Calculated properties

| formula | space group | system | method | result | measured |
|---|---|---|---|---|---|
| Ba3SiO | Pnma | O-site N, substituted fraction x = 1/8 | r2SCAN+D3(BJ)-ATM | calculated largest energy gap near the Fermi level 0.457 eV; calculated energy separation between the highest filled and lowest empty states 0.000 eV | undoped Ba3SiO (orthorhombic inverse perovskite, Pnma): band gap 0.62 eV (ceramic, 300 K, diffuse reflectance) |
| Ti2Ge | I4/mmm | (001) surface, 7.1 Å film | LDA (VWN) | DOS within ~0.2 eV of E_F 1.482 states/eV per atom | - |